Calculated properties

formula	space group	system	theory	remark	result	expt.
ordered GeI1.25Br0.75	Cm	-	rVV10	-	mean electron mass 0.31 m_e	-
L12 Ni3Co	Pm-3m	-	r2SCAN meta-GGA	-	mean distance to the nearest neighbour 2.467 Å; lattice constant a 3.488 Å; mean distance from the Co site to its 12 nearest neighbours 2.467 Å	-
Sr3AsBr3	Pm-3m	-	DFT (PBEsol)	-	elastic constant C44 13.33 GPa; Poisson's ratio (Hill average) 0.244; longitudinal speed of sound in a polycrystal 3.831 km/s; transverse speed of sound in a polycrystal 2.230 km/s; elastic Debye temperature 227.8 K	-
ZrCr2Mn	F-43m	-	HISS	-	theoretical band gap 0.00 eV	-
BaCa3Ge8	R32	-	DFT (PBEsol)	-	volume 24.3 Å³/atom	-
CdTe	-	uniaxial strain ∥ [110]: -1.6%	DFT (PBEsol)	without LO-TO splitting	top optical phonon 144 cm-1	unstrained CdTe (F-43m): highest zone-centre phonon = 141 cm⁻¹ (Raman scattering)
Sc2InAlN4	Cmmm	-	r2SCAN0	-	theoretical smallest direct gap 3.091 eV	-
CsAgBr2	R-3m	-	HSE12s	-	theoretical smallest direct gap 3.890 eV	-
ordered Cd0.75Zn0.25Te	Pm	-	Stillinger-Weber (force field)	-	volume 32.5 Å³/atom	-
Ba3GeSn2O9	P-3m1	lattice parameters set to Ba3PbSn2O9 values	DFT (PBEsol)	-	density of states within about 0.4 eV of the Fermi level 0.308 states/eV per atom	-
ordered Ga0.5Al0.5As0.25Sb0.75	P3m1	-	PET-MAD-S 1.6 (machine-learned potential)	-	lowest optical phonon at the zone centre (negative if imaginary) 42.06 cm⁻¹	-
KMg4Sb3	P4/mmm	at p = 2 GPa	HISS+SOC	-	lowest optical phonon at the zone centre (negative if imaginary) 59.57 cm⁻¹	-
MAX-phase Hf2AlC	-	-	AM05	-	energy of formation -0.73 eV/atom	-
W3SnSe4Te4	Pmm2	lattice parameters set to W3VSe4Te4 values	rVV10	-	lowest optical phonon at the zone centre (negative if imaginary) 14.96 cm⁻¹	-
Zr2N	P4_2/mnm	-	HSE06 hybrid DFT	-	density of states within about 0.4 eV of the Fermi level 0.355 states/eV per atom	-
CsO4I	F-43m	-	HSE06 hybrid DFT	-	volume 26.5 Å³/atom	CsO4I (Pnma): volume = 21.20 Å³/atom (diffraction)